DFT results

formula	symmetry	system	method	result	measured
CuFeCl4	C2/m	-	rev-vdW-DF2	unit-cell edge length a 11.60 Å; b-axis length 3.438 Å; length of lattice vector c 6.308 Å; ρ 3.479 g/cm³; average nearest-neighbor distance 2.396 Å; interaxial angle β in the conventional cell 97.55 deg	-
Ti3Ni4	R-3	Pt substituting for Ni (8-fold site), 12.5% Pt	DFT (PBE)	unit-cell edge length a 11.36 Å; length of lattice vector c 5.120 Å; mean dopant-site bond length (CN = 8) 2.597 Å; change in cell volume per atom 3.252 %	-
SiGe	R3m	C substituting for Ge (next to 1 Ge and 3 Si), 25% C	DFT (PBE)	unit-cell edge length a 3.763 Å; length of lattice vector c 37.27 Å; mean dopant-site bond length (CN = 4) 2.183 Å; change in cell volume per atom -13.35 %	-
β-GaSe	P63/mmc	I substituting for Se, under +2.4% of biaxial strain in the (0001) plane, 1 in 16	PBE+D3(BJ)	unit-cell edge length a 3.868 Å; mean dopant-site bond length (CN = 3) 2.803 Å; change in cell volume per atom 0.140 %	-
Hf3TiO8	Fmm2, orthorhombic	-	DFT (PBE)	unit-cell edge length a 7.119 Å; b-axis length 7.120 Å; length of lattice vector c 10.46 Å	-
InAlAsSb	Pm, monoclinic	point defect Pb_Al (next to 3 As and 1 Sb), substituted fraction x = 1/8	r2SCAN meta-GGA	unit-cell edge length a 7.591 Å; b-axis length 4.377 Å; length of lattice vector c 7.544 Å; mean dopant-site bond length (CN = 4) 2.878 Å; change in cell volume per atom 2.633 %	-
LaRuSi	P4/nmm, tetragonal	point defect Ge_Si, substituted fraction x = 1/8	DFT (PBE)	unit-cell edge length a 4.265 Å; length of lattice vector c 7.165 Å; mean dopant-site bond length (CN = 4) 2.533 Å; change in cell volume per atom 0.451 %	-
Sn2S3Se	P3m1, trigonal	vanadium-on-Sn substitution (site 4 of 4), substituted fraction x = 1/12	PBE+D3(BJ)	unit-cell edge length a 3.694 Å; length of lattice vector c 23.24 Å; mean dopant-site bond length (CN = 6) 2.403 Å; change in cell volume per atom -1.850 %	-
Si2GeSn	R3m, rhombohedral	point defect Bi_Ge, substituted fraction x = 1/7	DFT (PBE)	unit-cell edge length a 4.138 Å; length of lattice vector c 20.52 Å; mean dopant-site bond length (CN = 4) 2.809 Å; change in cell volume per atom 2.249 %	-
delafossite PdCoO2	R-3m, rhombohedral	point defect N_O, substituted fraction x = 1/14	DFT (PBE)	unit-cell edge length a 2.863 Å; length of lattice vector c 17.82 Å; mean dopant-site bond length (CN = 4) 1.877 Å; change in cell volume per atom -0.068 %	-
defect stannite ZnIn2Se4	-	-	r2SCAN meta-GGA	unit-cell edge length a 5.809 Å; length of lattice vector c 11.44 Å; ρ 5.257 g/cm³; average nearest-neighbor distance 2.510 Å; shortest interatomic distance 2.471 Å	a = 5.71, c = 11.449 Å (defect zincblende, MgIn2Te4 type); ZnIn2Se4 (I-4): density 5.36 g/cm³ (direct experimental density, not x-ray)
BaMn2P2	I4/mmm, tetragonal	-	DFT (PBEsol)	unit-cell edge length a 3.764 Å; length of lattice vector c 12.64 Å; ρ 5.734 g/cm³; average nearest-neighbor distance 2.455 Å; shortest interatomic distance 2.246 Å	-
AgAlTe2	I-42d, tetragonal	-	DFT (PBE)	unit-cell edge length a 6.409 Å; length of lattice vector c 12.24 Å; ρ 5.152 g/cm³; average nearest-neighbor distance 2.699 Å; avg. distance from Al to its 4 NNs 2.661 Å	a = 6.309, c = 11.85 Å (chalcopyrite, 298 K)
VSnS4	P2/m, monoclinic	-	PBE+D3(BJ)	unit-cell edge length a 5.420 Å; b-axis length 3.444 Å; length of lattice vector c 6.273 Å; ρ 4.225 g/cm³; average nearest-neighbor distance 2.407 Å; interaxial angle β in the conventional cell 90.80 deg	-
KLiTe	P4/nmm, tetragonal	point defect Pb_Li, +1.5% biaxial strain in the (001) plane, 1/8 doping	DFT (PBEsol)	unit-cell edge length a 4.849 Å; length of lattice vector c 7.808 Å; mean dopant-site bond length (CN = 4) 3.147 Å; change in cell volume per atom 3.395 %	-
MgZnO2	P3m1, trigonal	point defect Al_Zn (site 1 of 3), substituted fraction x = 1/9	DFT (PBE)	unit-cell edge length a 3.296 Å; length of lattice vector c 15.65 Å; mean dopant-site bond length (CN = 4) 1.812 Å; change in cell volume per atom -0.045 %	-
ZrCuSiAs	P4/nmm, tetragonal	-	DFT (PBEsol)	unit-cell edge length a 3.640 Å; length of lattice vector c 9.514 Å	a = 3.674, c = 9.571 Å
KSbO3	R-3	-	r2SCAN meta-GGA	unit-cell edge length a 5.397 Å; length of lattice vector c 18.30 Å	a = 5.361, c = 18.211 Å (diffraction)
LuNi2B2C	I4/mmm, tetragonal	point defect Cu_Ni, dopant: Cu, 10%	DFT (PBEsol)	unit-cell edge length a 3.433 Å; length of lattice vector c 10.52 Å; mean dopant-site bond length (CN = 4) 2.129 Å; change in cell volume per atom 0.608 %	-
Mo	Im-3m, cubic	point defect Ni_Mo, substituted fraction x = 1/32	DFT (PBE)	unit-cell edge length a 3.152 Å; mean dopant-site bond length (CN = 8) 2.744 Å; change in cell volume per atom -0.797 %	-
Si3Ge5	P3m1, trigonal	-	DFT (PBE)	unit-cell edge length a 3.986 Å; length of lattice vector c 13.07 Å	-
RuPdZnPb	P4mm, tetragonal	-	DFT (PBEsol)	unit-cell edge length a 3.226 Å; length of lattice vector c 6.168 Å; ρ 12.42 g/cm³; average nearest-neighbor distance 2.703 Å; shortest interatomic distance 2.676 Å	-
MoSi2	Fmmm	-	DFT (PBE)	unit-cell edge length a 4.550 Å; b-axis length 4.551 Å; length of lattice vector c 7.873 Å; ρ 6.198 g/cm³; average nearest-neighbor distance 2.604 Å; avg. distance from Mo to its 10 NNs 2.623 Å	MoSi2 (I4/mmm): density 6.3 g/cm³ (theoretical (full) density)
TaVC2	R-3m, rhombohedral	point defect Pb_Ta, substituted fraction x = 1/7	DFT (PBEsol)	unit-cell edge length a 3.074 Å; length of lattice vector c 14.94 Å; mean dopant-site bond length (CN = 6) 2.314 Å; change in cell volume per atom 3.017 %	-